First-principles data

Compound, Symmetry, Case, Theory, Remark, Result, expt.
double perovskite Ba2MoNiO6, Fm-3m, -, HSE, not the ground state, calculated E_gap 3.48 eV, -
Hf2Ti3N5, "I4/mmm, No. 139", -, SevenNet-0 (machine-learned potential), -, volume per atom 10.5 Å3/atom, -
Sr2ZrTiO6, "Fm-3m, No. 225", -, MACE-MPA-0 (machine-learned potential), -, volume per atom 13.5 Å3/atom, -
AlB2-type HfB2, P6/mmm, "+3% uniaxial strain along [0001], other dimensions held", CHGNet 0.3.0 (machine-learned potential), -, total energy per atom referenced to zero strain 9.458 meV/atom; axial stress under uniaxial loading (tensile positive) 9.434 GPa, -
SbAlCl6, "C2/m, No. 12", -1% equibiaxial strain in (010), CHGNet 0.3.0+D3(BJ) (machine-learned potential), -, total energy per atom referenced to zero strain 0.260 meV/atom; mean in-plane normal stress in the tension-positive convention -0.139 GPa, -
Ba2PbTe3, "P-3m1, No. 164", "+2% biaxial strain in (0001), no Poisson relaxation", r²SCAN, -, orientationally averaged effective hole mass (harmonic average) 0.661 m₀; total energy per atom referenced to zero strain 6.868 meV/atom; mean in-plane normal stress in the tension-positive convention 1.374 GPa, -
Sr2Cu2O5, "Pbam, No. 55", -, HSE, doubtful, calculated minimum direct band gap 0.753 eV, -
Pb4Ga4GeS12, "P-421c, No. 114", +2.4% equibiaxial strain in (001), GW (G0W0 from PBE), -, calculated minimum direct band gap 3.154 eV, unstrained Pb4Ga4GeS12 (P-421c): band gap 2.35 eV (optical spectrum)
C2H4S2, "Pna21, No. 33", under 3 GPa pressure, HSE06+D3, -, calculated minimum direct band gap 3.089 eV, -
BeCu2SnS4, I-42m, -, HSE, -, calculated minimum direct band gap 1.206 eV, -
AgCuCl6, "R-3, No. 148", under 1.5 GPa pressure, SCAN+rVV10, -, "near-Fermi-level density of states (DOS, window half-width ≈ 0.2 eV) 0.770 states/eV per atom", -
bismuth niobate (BiNbO4), "Cmcm, No. 63", -, HSE, -, calculated E_gap 3.62 eV, BiNbO4 (phase not stated): band gap 2.6 eV